Computed values

calcium metagermanate perovskite [Pnma]; HSEsol; E_form -2.43 eV per atom; vs expt.: CaGeO3 (P-1): formation enthalpy = -2.66 eV/atom (298 K, thermochemical tables)
tetragonal scheelite bismuth vanadate [I4₁/a], single point on the r2SCAN geometry; LC-ωPBE; theoretical bandgap 8.20 eV